Computed values

SrAsH in P21/m, +0.8% biaxial strain in the (010) plane | DFT-PBEsol | volume: 21.7 Å³ per atom
In₂CdTeSSe₂ in #1 | BLYP+D3(BJ) | hole mass (harmonic mean over directions): 0.204 m_e
V₂BaO₆ in #12 | DD-r2SCANH+SOC | calculated band gap: 5.89 eV
In₂Ni in #140 | DFT-PBEsol (remark: doubtful) | density of states within about 0.2 eV of the Fermi level: 0.447 states/eV per atom
Cd₂LaCaSi₂ in #44 | AM05 (remark: doubtful: it relaxed to a cell whose proportions differ from the given one's by over 8%) | formation energy: -0.44 eV per atom
PtMgTe in #216 | DFT (r2SCAN) | electron-phonon coupling constant λ: 0.226 | electrons' mean free path at 300 K: 11.80 nm
InAgSe₂O₈ in #12 | SevenNet-0 (machine-learned potential) | bulk modulus: 29 GPa
AgPtSr₆ in #38 | DFT-PBEsol | elastic Debye temperature: 148.6 K
Ga₆LaSi in #123, with the lattice vectors of LaGa₆Al | DFT (r2SCAN) | mean distance to the nearest neighbour: 2.654 Å | mean distance from the Si site to its 8 nearest neighbours: 2.666 Å
GaAl₂In₃Sb₆ in #12 | hybrid DFT (HSE06) | calculated band gap: 0.00 eV
Ba2Sr2Ti2Se7S in P1 | DFT-PBEsol | formation energy: -1.68 eV per atom
PbSrF₆ in #225 | DFT (r2SCAN) | volume: 22.4 Å³ per atom; vs lab value: PbSrF6 (P42/mmc): volume 15.20 Å³/atom (diffraction)
ZnBeSeTe in #160, uniaxial strain ∥ [1-100]: +3% | MACE-MPA-0 (machine-learned potential) | volume: 23.6 Å³ per atom
VLiTe₂ in #194, biaxial ε∥ = +2%, (0001) plane | PET-OMAD-S (machine-learned potential) | lowest optical phonon at the zone centre (negative if imaginary): 44.89 cm⁻¹
BaCdSn in Cmcm | MACE-MPA-0 (machine-learned potential) | volume: 34.9 Å³ per atom
Al₂ZnCuLa in #119, with the lattice vectors of LaAuZnAl₂ | hybrid DFT (HSE06) | density of states within about 0.2 eV of the Fermi level: 0.353 states/eV per atom
Hf₃TaC₄ in #221 | r2SCAN+SOC | density of states within about 0.2 eV of the Fermi level: 0.178 states/eV per atom
C3Si5 in R3m | MACE-MPA-0 (machine-learned potential) | formation energy: 0.00 eV per atom
ordered Zr₀.₅Ti₁.₅N in #74, 2 GPa | DFT (r2SCAN) | longest distance from Zr to its first shell of neighbours: 2.230 Å | change in volume: -0.966 %
AuAgNi₈ in #10 | EAM (force field) | transverse speed of sound in a polycrystal: 2.128 km/s | elastic Debye temperature: 307.3 K
Na2AgTlBr3Cl3 in P1 | DFT (r2SCAN) | mean distance from Br to its 4 nearest neighbours: 2.869 Å
ordered PdIn₀.₅Ga₀.₅ in #123 | DFT-PBEsol (remark: without LO-TO splitting) | highest zone-center phonon: 179 cm⁻¹
ordered Sc₀.₂₅In₀.₂₅Ga₀.₅N in #166, biaxial ε∥ = -2.4%, (0001) plane | DFT-PBEsol | strain normal to the (0001) plane: 1.148 %
SnTiO in #156 | vdW-DF3-opt2 | calculated band gap: 0.00 eV